Simulation summary

We ran HSE06 on Ca6Pd5RhF24 in P-1 and found that its mean atomic volume is 14.0 A^3/atom.
When Ba3HfSe5 in P-62m is calculated with r2SCAN, the net magnetic moment μ is 0.00 μB per atom.
We ran r²SCAN+rVV10 on PbSnSe2 in R-3m and found that its mean atomic volume is 27.9 A^3/atom.
We ran r²SCAN+rVV10 on AsGaO6Ti in P321, trigonal and found that its ΔHf is -2.28 eV per atom.
When LuO6V2 in P-1, triclinic is calculated with r²SCAN+U, the compression modulus is 110 GPa.
We ran r²SCAN+rVV10 on Ag2ReCl6 in R-3 and found that its net magnetic moment μ is 0.00 μB per atom.
When the (110) surface of Fe3Ge in Pm-3m is calculated with r²SCAN+rVV10, the surface formation energy is 2.38 J m⁻².
We ran HSE06 on Na2S5 in Pnma, orthorhombic and found that its ΔHf is -0.51 eV per atom. In experiments on it, the formation enthalpy is -410 kJ/mol (powder, 298.15 K, experimental value quoted from the National Bureau of Standards tables).
We ran r²SCAN+U on HfMnO3 in R3c, rhombohedral and found that its mean atomic volume is 12.1 A^3/atom.
We ran r²SCAN+U on O6TiV2 in Pmn21, orthorhombic and found that its ρ is 4.48 g cm⁻³ and its energy above the lowest-energy combination of other phases is 14 meV atom⁻¹.
When Ba2Te5Ti2 in I4/mmm, tetragonal is calculated with r2SCAN, the ΔHf is -1.10 eV per atom.
We ran r2SCAN on AlGaO3 in R32, rhombohedral and found that its ΔHf is -2.68 eV per atom.
We ran PBEsol on H2HfN4Ta2 in R-3m, rhombohedral and found that its compression modulus is 103 GPa.
When C14 Laves phase Fe2Ta is calculated with PBEsol, the modulus of rigidity is 133 GPa and the Young's modulus is 341 GPa. Experimentally, it has a Young's modulus of 282 GPa (nanoindentation).
We ran r²SCAN+U on CuO3Si in Pnma, orthorhombic and found that its maximal altermagnetic spin-splitting energy is 0.18 eV, its average AM spin splitting is 0.024 eV and its energy gain of the most stable altermagnetic configuration over the lowest non-altermagnetic one is 1.6 meV per magnetic atom.
We ran r²SCAN+U on KFe3Mo2O11 in P321 and found that its compression modulus is 39 GPa.
When As3GaNi3 in P3m1, trigonal is calculated with r²SCAN+rVV10, the mean atomic volume is 15.0 A^3/atom.
We ran r2SCAN on the (10-19) surface of V9Os3Ir2B22 in P-6m2 and found that its surface formation energy is 2.69 J m⁻².
We ran PBEsol+DMFT at 600 K with a fixed double counting on Hf3TiC4 in Pm-3m and found that its magnetic-ion contribution to the states at the poorer edge of the DMFT gap (0 if there is no gap or a wide band sets it) is 0.00 %.
When HfS5Y2 in Pnma, orthorhombic is calculated with r²SCAN+rVV10, the ΔHf is -2.21 eV per atom.
When the (10-10) facet of CoGd in P63/mmc, hexagonal is calculated with r2SCAN, the WF is 2.38 eV.
We ran r2SCAN on Ti2TaFe4Ru2Ge3 in I4/mmm and found that its modulus of rigidity is 121 GPa and its Young's modulus is 303 GPa.
When BaGe2O4 in P21/c, monoclinic is calculated with r2SCAN, the net magnetic moment μ is 0.00 μB per atom.
We ran r2SCAN on Al2Be2Co2Rh3 in I4/mmm, tetragonal and found that its ρ is 7.95 g cm⁻³, its E_coh per atom is 5.20 eV per atom and its electronic DOS g(EF) is 0.329 per eV per atom.